| Formula | Symmetry | Case | Method | Volume per atom [Å³ per atom] | measured |
|---|---|---|---|---|---|
| orthorhombic selenium dioxide | #26 | under biaxial strain of -2% in the (010) plane | DFT-LDA | 12.8 | unstrained SeO2 (P42/mbc): volume 14.65 Å³/atom (173 K, diffraction) |
| monoclinic CaPdGa | #14 | under biaxial strain of +1% in the (100) plane | PET-OMat-S (machine-learned potential) | 21.5 | - |
| tetragonal MnCo₃Pt₂Ni₂ | #115 | at 4 GPa | DFT (PBEsol) | 11.8 | - |
| orthorhombic ScPt₂Ga | #63 | - | DFT (PBEsol) | 16.2 | - |
| Ti2Sn | P63/mmc | +3% uniaxial strain along [11-20] | r2SCAN+rVV10 | 18.3 | unstrained Ti2Sn (P63/mmc): volume 17.81 Å³/atom (diffraction) |
| cubic LaSm₃N₄ | #221 | uniaxial strain ∥ [110]: -1.2% | r2SCAN meta-GGA | 16.6 | - |
| RuCoPbO6 | P312 | -0.75% uniaxial strain along [0001] | PET-OMat-S (machine-learned potential) | 12.5 | - |
| Mg2Zn5S5Se2 | R3m | - | DFT (PBEsol) | 21.1 | - |
| tetragonal RuCuAl₃ | #107 | - | MS2 | 13.5 | - |
| trigonal In₂TiF₆ | #164 | uniaxial strain ∥ [1-100]: +2.4% | HSE06 hybrid DFT | 16.9 | - |
| Zr4N3 | R3m | -0.8% biaxial strain in the (0001) plane | DFT-LDA | 13.1 | - |
| SrO2 | I4/mmm | +1% uniaxial strain along [100] | MACE-MPA-0 (machine-learned potential) | 14.8 | unstrained SrO2 (I4/mmm): volume 13.76 Å³/atom (diffraction) |
| monoclinic NbHfPt₂Se₈ | #12 | - | rVV10 | 23.4 | - |
| monoclinic Co₆PtNi | #12 | uniaxial strain ∥ [100]: -2.4% | EAM (force field) | 11.4 | - |
| CaSn2Te3 | P-3m1 | -1% biaxial strain in the (0001) plane | BEEF-vdW | 34.0 | - |
| rhombohedral Al₅CuSe₆S₂ | #160 | - | PET-MAD-S 1.6 (machine-learned potential) | 20.1 | - |